Calculated properties

Q: What does LDA give for orthorhombic perovskite BaTiO<sub>3</sub> (-1.5% biaxial strain in the (010) plane)?
A: The electron effective mass m* is 0.63 m_e.
Experimentally, unstrained BaTiO3 (P4mm) has an electron mass of 6.5 m_e.

Q: What does PBE give for Hf1 O8 Sn3 (No. 6) (+1.6% uniaxial strain along [100], other dimensions held)?
A: The strain energy per atom is 0.165 meV atom⁻¹ and the uniaxial stress (tension positive) is 0.171 GPa.

Q: What does PBE give for Ge1 Pt2 Si1 (No. 26) (+2% biaxial strain in the (001) plane)?
A: The density of states N(E) averaged over approximately E<sub>F</sub> ± 0.2 eV is 0.274 states/eV per atom, the strain energy per atom is 8.844 meV atom⁻¹ and the average of the two in-plane principal stresses (tension taken as positive) is 4.122 GPa.

Q: What does HSE06@PBE give for Sn3S2Se4 (P3m1) (+1.5% uniaxial strain along [1-100], other dimensions held)?
A: The theoretical minimum direct energy gap is 1.657 eV.

Q: What does r2SCAN give for zinc-blende SiC (+2% uniaxial strain along [001], other dimensions held)?
A: The lowest optical phonon frequency at Γ (imaginary shown as negative) is 779.5 cm-1.

Task: estimate the PBEsol result for Cl1 Tl1 (No. 225) (+2.25% uniaxial strain along [001], other dimensions held).
Answer: mean high-frequency relative permittivity 4.115
Experimentally, unstrained Cl1 Tl1 (Pm-3m) has an electronic permittivity of 5.1 (table mostly at 300 K).

Q: What does MACE-MPA-0 (machine-learned potential) give for Al3 N8 V3 (No. 174) (+0.8% uniaxial strain along [1-100])?
A: The strain energy per atom is 0.249 meV atom⁻¹ and the uniaxial stress (tension positive) is 0.809 GPa.

Q: What does MACE-MPA-0 (machine-learned potential) give for Fe1 Mn1 Ni1 Pt1 (No. 25)?
A: The formation enthalpy is -0.16 eV per atom.

Q: What does MACE-MPA-0 (machine-learned potential) give for Ge1 O4 Zn3 (No. 156)?
A: The elastic stiffness coefficient c<sub>11</sub> is 141.4 GPa, the elastic stiffness coefficient c<sub>12</sub> is 89.23 GPa, the elastic stiffness coefficient c<sub>13</sub> is 52.99 GPa, the elastic stiffness coefficient c<sub>33</sub> is 116.8 GPa and the elastic stiffness coefficient c<sub>44</sub> is -78.83 GPa.

Q: What does PBE give for Ge2 Ni1 Pt1 (No. 11) (+0.5% biaxial strain in the (001) plane)?
A: The lattice parameter along the a axis is 5.548 Å, the cell length b is 3.661 Å, the c-axis length is 6.074 Å, the mass per unit volume is 10.74 g/cc, the average nearest-neighbour interatomic distance is 2.424 Å and the minimum first-shell coordination distance d<sub>min</sub> of Ge is 2.360 Å.

Task: estimate the PBEsol result for Al1 Co2 Ti1 (No. 123) (-1.6% uniaxial strain along [001]).
Answer: mean strain normal to the load axis 0.469 %

Q: What does r2SCAN give for orthorhombic PtSi (Pnma)?
A: The lattice parameter along the a axis is 5.620 Å, the cell length b is 3.614 Å, the c-axis length is 5.946 Å, the mass per unit volume is 12.27 g/cc, the average nearest-neighbour interatomic distance is 2.418 Å and the shortest Pt–X distance (X any atom) is 2.418 Å.
Experiment gives it a = 5.577, b = 3.587, c = 5.916 Å (diffraction, on the paper's own axes) and a density of 12.4 g/cm³ (MnP type).

Q: What does r2SCAN+D3(BJ) give for Hf1 S6 Sn2 (No. 164) (-1% biaxial strain in the (0001) plane)?
A: The lattice parameter along the a axis is 3.609 Å, the c-axis length is 17.86 Å, the mass per unit volume is 5.015 g/cc, the average nearest-neighbour interatomic distance is 2.547 Å, the minimum first-shell coordination distance d<sub>min</sub> of Hf is 2.532 Å and the maximum distance from Hf to its first-shell neighbors is 2.532 Å.

Q: What does PET-OMat-S (machine-learned potential) give for Cu1 Ga1 O2 (No. 36) (at 7.5 GPa)?
A: The atomic volume is 11.3 A^3/atom.
When Cu1 Ga1 O2 (R-3m) at ambient pressure is measured, the volume is 11.32 Å³/atom (diffraction).

Q: What does WC give for Al1 O3 Sc1 (No. 12) (remark: doubtful: it includes the strain energy of another functional's geometry)?
A: The formation enthalpy is -3.26 eV per atom.

Q: What does MACE-MPA-0 (machine-learned potential) give for rutile TiO<sub>2</sub> (No. 136) (-1% uniaxial strain along [001])?
A: The lowest optical phonon frequency at Γ (imaginary shown as negative) is -77.00 cm-1.

Q: What does LDA give for Ge1 Sr2 Te3 (No. 164) (remark: doubtful: it includes the strain energy of another functional's geometry)?
A: The formation enthalpy is -1.15 eV per atom.

Task: estimate the rVV10 result for Cl6 Mo1 V1 (No. 162).
Answer: lattice parameter along the a axis 6.106 Å, c-axis length 5.841 Å, mass per unit volume 3.166 g/cc, average nearest-neighbour interatomic distance 2.409 Å, minimum first-shell coordination distance d<sub>min</sub> of V 2.405 Å and maximum distance from V to its first-shell neighbors 2.405 Å

Task: estimate the PBE+U result for KLiFeO2 (Cccm).
Answer: formation enthalpy -1.64 eV per atom

Q: What does LDA give for simple cubic Sb (started as R-3m) (remark: doubtful)?
A: The density of states N(E) averaged over approximately E<sub>F</sub> ± 0.4 eV is 0.483 states/eV per atom.

Task: estimate the PBE result for Ge3 N8 Si3 (No. 146) (-1.2% biaxial strain in the (0001) plane).
Answer: atomic volume 10.5 A^3/atom

Task: estimate the PBE result for Ag3 Co3 Sn2 (No. 166).
Answer: net magnetization 0.41 Bohr magnetons per atom

Task: estimate the LDA result for F4 Rb1 Tl1 (No. 127).
Answer: atomic volume 17.9 A^3/atom

Q: What does PBEsol+D3 give for SrBiO2I (Cmcm) (-1% uniaxial strain along [100])?
A: The atomic volume is 21.9 A^3/atom.
Experiment gives unstrained SrBiO2I (Cmcm) a volume of 22.80 Å³/atom (diffraction).

Task: estimate the PET-OMat-S (machine-learned potential) result for low kalsilite (KAlSiO<sub>4</sub>) (-1% biaxial strain in the (0001) plane).
Answer: strain energy per atom 1.140 meV atom⁻¹ and average of the two in-plane principal stresses (tension taken as positive) -1.242 GPa

Q: What does RPBE give for wurtzite GaAs (P63mc) (-1.5% biaxial strain in the (0001) plane)?
A: The lowest optical phonon frequency at Γ (imaginary shown as negative) is 57.67 cm-1.

Task: estimate the PBE+D3(BJ) result for Cd3 In1 (No. 71) (-0.8% uniaxial strain along [100]).
Answer: atomic volume 23.3 A^3/atom

Q: What does r2SCAN give for Au1 Cs2 Cu1 O2 (No. 12)?
A: The hole effective mass m<sub>h</sub>* harmonically averaged over directions is 0.582 m_e.

Task: estimate the MACE-MPA-0 (machine-learned potential) result for Au1 Dy1 Ge1 (No. 186).
Answer: formation enthalpy -0.84 eV per atom

Task: estimate the PBE+U result for YMn6NiO12 (C2/m).
Answer: formation enthalpy -2.12 eV per atom

Task: estimate the BLYP result for CsPt2S3 (R-3m).
Answer: hole effective mass m<sub>h</sub>* harmonically averaged over directions 1.558 m_e

Q: What does r2SCAN give for O6 Ru1 Sr2 Ti1 (No. 123) (-2.4% biaxial strain in the (100) plane)?
A: The net magnetization is 0.20 Bohr magnetons per atom.